{"formula": "orthorhombic RaAu₂SnTe₄", "sg": "I222", "xc": "r²SCAN+rVV10", "volume per atom [Å³/atom]": 35}
{"formula": "CoPtS2Br2", "sg": "P-3m1", "xc": "r²SCAN+rVV10", "volume per atom [Å³/atom]": 21}
{"formula": "KTaCl6", "sg": "C2/c", "xc": "r²SCAN+rVV10", "volume per atom [Å³/atom]": 26}
{"formula": "monoclinic Fe₃O₂F₅", "sg": "C2", "xc": "r²SCAN+U", "volume per atom [Å³/atom]": 11}
{"formula": "NH4Cu2F5", "sg": "Cc", "xc": "r²SCAN", "volume per atom [Å³/atom]": 10}
{"formula": "NaV2O3", "sg": "Cmc21", "xc": "r²SCAN+U", "volume per atom [Å³/atom]": 10}
{"formula": "tetragonal K₂MnCl₂F₄", "sg": "I4/mmm", "xc": "r²SCAN+U", "volume per atom [Å³/atom]": 21}
{"formula": "Tl2Cd2Te3", "sg": "Cmc21", "xc": "r²SCAN", "volume per atom [Å³/atom]": 35}
{"formula": "tetragonal LaAl₃B", "sg": "I4mm", "xc": "PBE", "volume per atom [Å³/atom]": 18}
{"formula": "triclinic Li₃Sr₃Fe₄N₆", "sg": "P1", "xc": "PBE", "volume per atom [Å³/atom]": 15}
{"formula": "monoclinic AgCoCrF₇", "sg": "Cc", "xc": "r²SCAN+rVV10", "volume per atom [Å³/atom]": 12}
{"formula": "tetragonal Mo₃B", "sg": "P422", "xc": "r²SCAN", "volume per atom [Å³/atom]": 13}
{"formula": "VMnB", "sg": "Cmcm", "xc": "PBE", "volume per atom [Å³/atom]": 10}
{"formula": "K3V7O16", "sg": "Cm", "xc": "r²SCAN+U", "volume per atom [Å³/atom]": 19}
{"formula": "orthorhombic Ba₃AlS₄Cl", "sg": "Pnma", "expt.": "volume = 27.31 Å³/atom (296 K, diffraction)", "xc": "r²SCAN+rVV10", "volume per atom [Å³/atom]": 27}
{"formula": "monoclinic PtSnTe", "sg": "P2₁/c", "xc": "r²SCAN+rVV10", "volume per atom [Å³/atom]": 24}
{"formula": "trigonal ZnMoO₄", "sg": "P3₁21", "expt.": "ZnMoO4 (P-1): volume = 14.27 Å³/atom (diffraction)", "xc": "r²SCAN+D4", "volume per atom [Å³/atom]": 17}
{"formula": "monoclinic Cs₄SnSeCl₄", "sg": "C2/m", "xc": "r²SCAN+rVV10", "volume per atom [Å³/atom]": 36}
{"formula": "Cs3SbS4", "sg": "Pnma", "expt.": "volume = 36.21 Å³/atom (298 K, diffraction)", "xc": "r²SCAN+rVV10", "volume per atom [Å³/atom]": 36}
{"formula": "MnO", "sg": "P63/mmc", "expt.": "MnO (Fm-3m): volume = 10.99 Å³/atom (diffraction)", "xc": "r²SCAN+U", "volume per atom [Å³/atom]": 11}
{"formula": "LaMg3N3", "sg": "P63/m", "xc": "r²SCAN", "volume per atom [Å³/atom]": 16}
{"formula": "hexagonal Th₇Fe₃", "sg": "P6₃mc", "xc": "r²SCAN", "volume per atom [Å³/atom]": 25}
{"formula": "hexagonal Na₂ThF₆", "sg": "P-62m", "xc": "HSE06", "volume per atom [Å³/atom]": 13}
{"formula": "Cs2ZnMnF6", "sg": "Fm-3m", "xc": "r²SCAN", "volume per atom [Å³/atom]": 16}
{"formula": "MgSn2F6", "sg": "P21/c", "xc": "r²SCAN", "volume per atom [Å³/atom]": 17}
{"formula": "Li2SiAs2", "sg": "P-4m2", "xc": "r²SCAN", "volume per atom [Å³/atom]": 18}
{"formula": "triclinic K₂Fe₂O(AsO₄)₂", "sg": "P-1", "xc": "r²SCAN+U", "volume per atom [Å³/atom]": 14}
{"formula": "orthorhombic ScCoAs", "sg": "Pnma", "case": "no spin", "xc": "r²SCAN", "volume per atom [Å³/atom]": 15}
{"formula": "Ni2TlBi2Sb", "sg": "P63/mmc", "case": "no spin", "xc": "r²SCAN", "volume per atom [Å³/atom]": 24}
{"formula": "Ba2CrWO6", "sg": "I4/mmm", "xc": "r²SCAN+U+rVV10", "volume per atom [Å³/atom]": 14}
{"formula": "monoclinic Y₄MnFe₃O₁₂", "sg": "P2₁/c", "xc": "HSE06", "volume per atom [Å³/atom]": 11}
{"formula": "ThOF2", "sg": "Pm", "xc": "r²SCAN", "volume per atom [Å³/atom]": 16}